| compound | symmetry | case | functional | remark | result | expt. |
|---|---|---|---|---|---|---|
| LuYSi2O7 | #5 | O_i×, 33-atom supercell, referenced to the pure elements | SevenNet-l3i5 (machine-learned potential) | - | defect formation energy 1.79 eV | - |
| BiSbSeTe2 | #6 | two-dimensional crystal, 1L | HSE06@PBE | - | theoretical electronic band gap 1.34 eV | - |
| boron nitride | #187 | Si_B (site 1 of 2), 1/18 substitution | rev-vdW-DF2 | - | net spin magnetisation per cell 1 μ_B; max. atomic spin moment m_s 0.265 μ_B | - |
| GaIn3PSb3 | #8 | - | DFT-PBEsol | - | formation energy -0.06 eV/atom | - |
| MoTiS4 | #6 | two-dimensional crystal, 2-layer-thick film | DFT (LDA) | - | density of electronic states g(E) within roughly 0.2 eV on either side of the Fermi level 0.548 states/eV per atom | - |
| Ge2SbAlSe5 | #156 | - | rev-vdW-DF2 | - | a 3.910 Å; lattice constant c 15.91 Å; calculated density 5.431 g/cm³; mean nearest-neighbour distance 2.711 Å; average layer spacing d_avg 15.91 Å | - |
| elemental bismuth-I | - | (11-20) facet, 11.5 Å thick film | DFT-PBE | - | mean nearest-neighbour distance 3.005 Å; separation of the film's two opposite outermost atomic planes 8.804 Å; shortest interatomic distance d_min 2.931 Å | - |
| SnSi3Ge4 | Cm | - | DFT (LDA) | doubtful: it includes the strain energy of another functional's geometry | formation energy 0.06 eV/atom | - |
| In4Ba | #139 | - | DFT (r2SCAN) | - | density of electronic states g(E) within roughly 0.4 eV on either side of the Fermi level 0.261 states/eV per atom | - |
| Sn3S2Se3Te | - | two-dimensional crystal | hybrid DFT (HSE06) | - | theoretical electronic band gap 0.62 eV | - |
| VMo3S8 | #44 | Nb_Mo (site 2 of 2), 1/6 substitution | r²SCAN+D3(BJ)-ATM | - | max. atomic spin moment m_s 0.801 μ_B | - |
| Ir3Te5Se | Cm | - | PET-MAD-S 1.6 (machine-learned potential) | - | average volume per atom 23.6 Å3/atom | - |
| Ga5Mo2 | #127 | (100) facet, 4.6 Å thick film | DFT (LDA) | doubtful: it includes the strain energy of another functional's geometry | γ_surf 1.67 J/m² | - |
| shandite Sn2Ni3S2 | - | P_S, dopant: P, 25% | DFT-PBEsol | - | density of electronic states g(E) within roughly 0.4 eV on either side of the Fermi level 0.555 states/eV per atom | - |
| FeMgB4 | #191 | (11-20) facet, 4.5 Å thick film | DFT-PBE | - | γ_surf 2.09 J/m² | - |
| AlMg | #10 | Li_Mg (13-fold site), dopant: Li, 8.33% | DFT-PBE | - | density of electronic states g(E) within roughly 0.4 eV on either side of the Fermi level 0.373 states/eV per atom | - |
| Ag | Fm-3m | - | DFT (LDA) | - | bulk modulus B 139 GPa | bulk modulus 104 GPa (fcc, 293 K, adiabatic) |
| GaIn | #221 | (110) facet, 15.0 Å thick film | DFT (LDA) | - | theoretical electronic band gap 0.00 eV | - |
| Ga2Ag2TeSe3 | #42 | - | DFT (r2SCAN) | - | theoretical energy of the lowest unoccupied state relative to the highest occupied state 0.145 eV | - |
| Ti2ZrHfN4 | #25 | v_Hf×, 32-atom supercell, referenced to the pure elements | DFT-PBE | doubtful: it includes the strain energy of another functional's geometry | defect formation energy 3.30 eV | - |
| face-centered cubic platinum | - | (001) facet, 15.9 Å thick film | DFT-PBE | - | mean nearest-neighbour distance 2.786 Å; separation of the film's two opposite outermost atomic planes 13.78 Å; shortest interatomic distance d_min 2.768 Å | - |
| β-trisilicon tetranitride | - | (0001) facet, 4.4 Å thick film | DFT-PBEsol | - | electron affinity χ 4.60 eV | Si3N4 (amorphous): electron affinity 2.1 eV |
| Ti2HfSrBa2O9 | #65 | - | DFT-PBEsol | doubtful | reciprocal of the direction-averaged inverse hole effective mass 1.196 mₑ | - |
| c-elemental silicon | - | - | MACE-MPA-0 (machine-learned potential) | - | isotropic shear modulus μ (Hill approximation) 49.14 GPa; Hill-averaged Young's modulus 123.9 GPa; elastic stiffness coefficient c11 127.3 GPa; elastic stiffness coefficient c12 65.86 GPa; elastic stiffness coefficient c44 67.30 GPa; Poisson's ratio (Hill) 0.261 | shear modulus 65 GPa, Young's modulus 162 GPa, C11 166 GPa (diamond, ultrasonic wave propagation), C12 63.94 GPa (diamond, single crystal), C44 80 GPa (cubic, single crystal, 298 K, adiabatic), Poisson's ratio 0.22 (298 K) |